First-principles data

Formula, Space group, Case, Method, Result, experiment
SrC2-II, C2/c, -1% uniaxial strain along [001], optB88-vdW, m_e* 0.49 m₀, -
beta-Hg, I4/mmm, -, revPBE, density of states within about 0.2 eV of the Fermi energy 0.246 states/eV per atom; average v_F 12.14 10⁵ m/s; C11 44.20 GPa; C12 24.74 GPa; C13 17.61 GPa; C33 -5.21 GPa, -
B1 zinc(II) oxide, -, -, PBEsol, bulk elastic modulus 187 GPa, "bulk modulus 202.5 GPa (powder, 300 K, high-pressure X-ray diffraction)"
hcp metallic lead, -, -, r2SCAN, frequency of the lowest Γ-point optical mode (negative values denote imaginary frequencies) 19.75 1/cm, -